DFT results

According to DFT-PBEsol, rhombohedral I6InK2Sc [R3] has a mean electron effective mass of 0.90 m_e. According to DFT-HSE06, triclinic CdInLiSeTe2 [P1] (ordering with P1 symmetry, 56% of pairs unlike) has a calculated band gap of 1.71 eV. At the DFT (LDA) level, L21 AlCo2Ti (+1% strain applied along the [001] axis) shows a density of states within about 0.2 eV of the Fermi level of 0.806 states/eV per atom, a mean Fermi velocity of 2.438 10⁵ m/s, a spin polarisation near the Fermi level of 15.59 %, a largest spin moment on one atom of 0.275 μB, an energy relative to the unstrained cell of 0.546 meV/atom and a uniaxial stress, positive in tension of 0.989 GPa. Experiment gives unstrained AlCo2Ti (Fm-3m) an ordered moment of 0.35 μB (for Co). According to rev-vdW-DF2, monoclinic S4Se4Sn3W [Pm] has a volume of 24.3 Å³/atom.